DFT results

1. MoW₃Se₆Te₂, nanosheet: GLLB-SC computed band gap 1.84 eV
2. SrCaF₄ (R-3m, no. 166), (11-20) slab, 4.0 Å film: PBEsol electron affinity 1.18 eV
3. HfGeO4 (I41/a), (001) surface, 5.3 Å film: PBE0@PBE computed smallest direct gap 6.154 eV
4. W₂TiVO₈ (Immm, no. 71): PBE (remark: not the ground state) density of states within about 0.4 eV of the Fermi level 0.386 states/eV per atom, spin polarisation near the Fermi level 21.84 %, largest spin moment on one atom 1.325 μB
5. Fe3Si (Fm-3m), (110) surface, 7.8 Å film: MACE-MPA-0 (machine-learned potential) surface energy 2.16 J/m2
6. potassium tetrachloropalladate (P4/mmm, no. 123), substitutional Bi on the Pd site (Bi(Pd)), 1 in 4: PBE computed widest gap near the Fermi level 1.562 eV, computed gap between filled and empty levels 0.000 eV; vs expt.: undoped K2PdCl4 (P4/mmm): optical gap = 1.83 eV (single crystal, 8 K, optical absorption)
7. Ga₄AlSb₅ (R3m, no. 160), (11-20) slab, 6.5 Å film: PBEsol mean distance to the nearest neighbour 2.646 Å, distance between the film's outermost nuclei 4.886 Å, shortest distance between two atoms 2.632 Å
8. Pb₅SSe₂Te₂ (R3m, no. 160), (11-20) slab, 8.8 Å film: PW91 (remark: doubtful: it includes the strain energy of another functional's geometry) surface energy 0.31 J/m2
9. Al₂AsP (P-4m2, no. 115): MS2 volume 21.7 Å³/atom
10. HfMoP (P-62m, no. 189), (10-10) slab, 12.0 Å film: PBE work function 3.89 eV
11. MgY₂ (R32, no. 155), substitutional Sc on the Y site (Sc(Y)) (next to 4 Mg and 8 Y), 1 in 16: PBEsol substitution energy 0.06 eV
12. MoWHO₅ (Cm, no. 8), close pair: r2SCAN (remark: doubtful: it includes the strain energy of another functional's geometry) interaction energy of the pair (negative for attraction) 0.139 eV